Simulation summary

The (10-11) surface of YGa3 (space group R-3m) (10.4 Å film) was studied in vdW-DF3-opt2 (remark: doubtful: it includes the strain energy of another functional's geometry), where its surface energy equals 1.1 J m⁻².
Within hybrid DFT (HSE06), a neutral O vacancy defect (next to 2 Fe and 1 Hf) in orthorhombic PbFe2HfO6 (lead iron hafnium oxide) (space group Amm2, no. 38) (30-atom supercell, elemental reference states) (remark: not the ground state; doubtful: it includes the strain energy of another functional's geometry) is found to have a formation enthalpy of 4.5 eV.
Within EAM (force field), the (001) face of tetragonal W-Pt-Au compound WPtAu (space group P4/nmm, no. 129) (12.3 Å thick layer) is found to have a surface energy of 0.9 J m⁻².
Within DFT-PBEsol, the (100) face of tetragonal AgCuIn2Se4 (silver copper indium selenide) (space group I-42m, no. 121) (11.8 Å thick layer) is found to have a computed band gap of 0.3 eV. Experiment gives AgCuIn2Se4 (alloy, I-42d) a band gap of 1.09 eV (film, 300 K, optical transmission).
The (100) face of tetragonal Nb2WSi2 (niobium tungsten silicide) (space group P4/mbm, no. 127) (9.8 Å thick layer) was studied in HISS+SOC, where its computed band gap equals 0.0 eV.
monoclinic Hf2Ti4PdSb (hafnium titanium palladium antimonide) (space group Pm, no. 6) was studied in DFT (r2SCAN), where its density of states within about 0.4 eV of the Fermi energy equals 1.017 states/eV per atom, its shear modulus (VRH average) equals 61.37 GPa, its isotropic Young's modulus in the Voigt–Reuss–Hill (VRH) scheme equals 158.9 GPa, its ΔE_mix vs. Pm-3 Ti6PdSb and Pm-3 Hf6PdSb equals 20.35 meV/atom, its Voigt-Reuss-Hill Poisson ratio ν_VRH equals 0.295 and its vL (polycrystal) equals 4.865 km s⁻¹.
cubic Mo-Mn-Al compound MoMn2Al (space group Fm-3m, no. 225) was studied in DFT-PBEsol, where its density of states within about 0.4 eV of the Fermi energy equals 0.841 states/eV per atom, its spin polarization P close to the Fermi level equals -48.31 % and its highest spin magnetic moment among all atomic sites equals 0.641 μB.
Within hybrid DFT (HSE06), the (001) face of monoclinic Rh-In compound Rh2In9 (space group P21/c, no. 14) (14.5 Å thick layer) is found to have a vacuum work function of 4.1 eV.